HfSnO4 (Pnc2) by r²SCAN0 (remark: doubtful: it includes the strain energy of another functional's geometry) → energy of mixing ΔE_mix (reference states: SnO₂ and HfO₂, both in space group Pbcn) 14.85 meV per atom
rhombohedral Al₄PAsSb₂ (No. 160), Ge_{Al} defect (next to 1 As and 3 P), 1 out of 16 by HSE06 → theoretical ε(lowest unoccupied) − ε(highest occupied) 0.000 eV
hexagonal Co₃Mo₄ (No. 191) by HSE06 → theoretical energy gap 0.00 eV
NbW3S6Se2 (P3m1), P substituting for Se (site 2 of 2), 1 in 8 by r²SCAN+D3(BJ) → density of states N(E) averaged over approximately EF ± 0.4 eV 0.282 states/eV per atom
orthorhombic Tl₂RbF₇ (No. 65) by HSE06 → lattice parameter a 6.889 Å, unit-cell parameter b 11.37 Å, c 4.343 Å, mass density 6.126 g/cm³, ⟨dNN⟩ 2.276 Å, shortest nearest-neighbor distance 2.178 Å
columbite TiO₂, Pb_{Ti} defect, 1 out of 8 by GFN1-xTB (tight binding) → theoretical maximum gap around the Fermi energy 1.975 eV, theoretical ε(lowest unoccupied) − ε(highest occupied) 1.975 eV [observed: TiO2 (Pbcn): band gap = 3.18 eV (powder, nanostructure, valence-loss EELS and UV-VIS diffuse reflectance)]
trigonal ordered Hf₀.₂₅Zr₀.₇₅P (No. 156) by PBEsol → density of states N(E) averaged over approximately EF ± 0.4 eV 0.283 states/eV per atom
monoclinic Pd₄Ru₂Os (No. 12) by r²SCAN+SOC (remark: doubtful: it includes the strain energy of another functional's geometry) → formation energy 0.16 eV per atom
huanzalaite (WMgO₄), Ir_{W} defect, 1 out of 8 by LDA (remark: doubtful: it includes the strain energy of another functional's geometry) → ΔE_sub 7.41 eV
pseudobrookite TiSc₂O₅, (001) facet, film thickness 10.0 Å by SevenNet-0 (machine-learned potential) → surface energy γ 0.82 J/m^2
rhombohedral BiSn₃LiTe₅ (No. 160) by HSE06 → cell volume per atom 31.5 Å³ per atom
trigonal VHf₆Sb₂ (No. 157), Hf_{Sb} (q = 0) defect, 27-site supercell, all Δμ = 0 relative to the elemental phases by HSE06 (remark: doubtful: it includes the strain energy of another functional's geometry) → formation energy 3.37 eV
VWCr2 (P4/mmm), Ta substituting for W, 1 in 8 by PBEsol → density of states N(E) averaged over approximately EF ± 0.4 eV 0.637 states/eV per atom
zinc-blende InAs (F-43m), Nb substituting for In, 25% Nb by LDA → total spin magnetic moment of the cell 0.000 Bohr magnetons, maximum spin magnetic moment on a single atom 0.000 Bohr magnetons
monoclinic NiPdSr₂As₄ (No. 6), Ag_{Pd} defect, 1 out of 4 by SevenNet-0 (machine-learned potential) → ΔE_sub 0.99 eV
Rh5NiIn6 (P2/m), (001) surface, 20.5 Å film by HSEsol → work function Φ 4.73 eV
orthorhombic BaS₃ (No. 41) by LDA → cell volume per atom 26.0 Å³ per atom [observed: BaS3 (P21212): volume = 24.16 Å³/atom (diffraction)]
La2Ir2Cu (C2/m) by rMS-RPBEl → density of states N(E) averaged over approximately EF ± 0.4 eV 0.595 states/eV per atom
rhombohedral Hg₂Cd₃SeTe₄ (No. 160), V_{Cd} (q = 0) defect (next to 4 Te), 40-site supercell, all Δμ = 0 relative to the elemental phases by r2SCAN → formation energy 2.54 eV
tetragonal SnS (No. 129), (001) facet, film thickness 11.8 Å by HSE06 → CBM depth below vacuum 3.19 eV [observed: SnS (Pnma): electron affinity = 3.65 eV (single crystal, 300 K, XPS and IPES)]
rhombohedral Cu₃Ir₂ (No. 166), (101̄1) facet, film thickness 4.6 Å by HISS → work function Φ 4.85 eV
cubic Zn₂NiRh (No. 225), (110) facet, film thickness 8.2 Å by r2SCAN → surface energy γ 1.79 J/m^2
hexagonal Cu₂Co₃Y (No. 191) by PBEsol+DMFT → largest persistent d-electron local moment in the paramagnet 0.856 Bohr magnetons, largest instantaneous d-electron local moment 1.602 Bohr magnetons
KIrS2, (11-20) film, about 11 Å thick (on the ordered crystal's own axes), with Rb for the outermost K by HSE06 → theoretical min. direct gap 1.385 eV